Simulation summary

formula & symmetry & system & method & remark & result & expt. \\
\hline
YScAlN$_{3}$ & P3m1 & - & PW91 & - & m$_{h}$* (harmonic average over directions) 0.434 m0 & - \\
cubic GaP & - & -1% equibiaxial strain in (001) & r2SCAN & - & m$_{e}$* 0.31 m0 & GaP (F-43m): electron mass = 0.25 m_e (n-type, cyclotron mass, B along [100], pulsed-field cyclotron resonance) \\
Nb$_{3}$Al & Immm & - & PET-OMat-S (machine-learned potential) & - & cell volume per atom 17.9 Å³/atom & - \\
RuCuAl$_{2}$ & P4/mmm & - & PBEsol & without LO-TO splitting & highest optical phonon frequency at Γ 414 cm^-1 & - \\
VFeSb & F-43m & at 4 GPa & PET-MAD-S 1.6 (machine-learned potential) & - & direction-averaged lattice contribution to the thermal conductivity at 300 K 21.55 W/m·K; lattice thermal conductivity (κ$_{xx}$ + κ$_{yy}$ + κ$_{zz}$)/3 at 300 K with one isotope per element 21.75 W/m·K & VFeSb (F-43m) at ambient pressure: thermal conductivity = 13 W/(m K) (300 K) \\
O3-NaScO$_{2}$ & - & at 2 GPa & WC & - & cell volume per atom 11.4 Å³/atom & NaScO2 (R-3m) at ambient pressure: volume = 11.77 Å³/atom (diffraction) \\
cubic AlAs & - & - & PBEsol & - & cell volume per atom 22.9 Å³/atom & volume = 22.67 Å³/atom (diffraction) \\
rutile SnO$_{2}$ & - & -3% equibiaxial strain in (001) & PBEsol & - & unit cell dimension a 4.627 Å; unit-cell parameter c 3.291 Å; ρ 7.103 g/cm3; mean nearest-neighbor separation 2.010 Å; distance from oxygen to the closest atom in its first coordination shell 2.010 Å; longest O–X distance (X = first-shell neighbor) 2.073 Å & unstrained SnO2 (cassiterite, P42/mnm): a = 4.73, c = 3.18 Å, density = 6.9 g/cm³ (specific gravity) \\
Mo & Im-3m & +3% shear strain between [001] and [110] & WC & doubtful & energy relative to the unstrained structure 5.111 meV atom⁻¹ & - \\
beta-PbO$_{2}$ & P4$_{2}$/mnm & - & PBE+D3(BJ) & - & cell volume per atom 14.4 Å³/atom & volume = 13.88 Å³/atom (diffraction) \\
C15 YIr$_{2}$ & - & - & r2SCAN & - & calculated band gap E$_{g}$ 0.00 eV & band gap = 0 eV (a metal, no gap) \\
A15 Ti$_{3}$Hg & Pm-3n & - & PBE & - & cell volume per atom 17.6 Å³/atom & volume = 17.44 Å³/atom (diffraction) \\
AlB2-type ZrB2 & P6/mmm & - & PW91 & - & DOS near E$_{F}$ (about ±0.2 eV) 0.104 states/eV per atom & - \\
MgGeN2 & P3m1 & -1.5% biaxial strain in the (0001) plane & PBEsol & doubtful & m$_{h}$* (harmonic average over directions) 0.494 m0 & - \\
Zn2STe & R3m & +2.25% biaxial strain in the (0001) plane & PBEsol & - & ε$_{zz}$ (z normal to the (0001) plane) -1.368 % & - \\
NbSi$_{2}$ & P6$_{4}$22 & keeping the CrSi$_{2}$ lattice & LDA & - & DOS near E$_{F}$ (about ±0.2 eV) 0.359 states/eV per atom & - \\